Simulation summary

TaAuK₂Se₄ (space group Fddd); r2SCAN+rVV10; volume per atom: 29.4 A^3/atom
Zn₄Cu₃Fe (space group P4/mmm); r²SCAN; volume per atom: 12.5 A^3/atom
C₆H₇BrClN (space group P1̄); r2SCAN+rVV10; volume per atom: 11.3 A^3/atom; vs measured: volume 12.32 Å³/atom (293 K, diffraction)
CrZnMg₁₄O₁₆ (space group Pmmm); r2SCAN+U; volume per atom: 9.4 A^3/atom
BaKBP₂O₈ (space group Cc); r²SCAN; volume per atom: 14.4 A^3/atom
AlZn₆Ag₂ (space group C2/c); r²SCAN; volume per atom: 15.7 A^3/atom
Ba2BiScS5 (space group Cmc21); r2SCAN+rVV10; volume per atom: 26.5 A^3/atom
AlIn₂Sr₂ (space group C2/m); r²SCAN; volume per atom: 30.9 A^3/atom
Cu₈Ge (space group I4/mmm); r²SCAN; volume per atom: 11.8 A^3/atom
Rb3SrMn2F9 (space group P-3m1); r2SCAN+U; volume per atom: 17.0 A^3/atom
Bi₄Y₅Se (space group I4/m); r2SCAN+rVV10; volume per atom: 29.7 A^3/atom
MoHf₆Sb₂ (space group P6̄2m); r²SCAN; volume per atom: 21.3 A^3/atom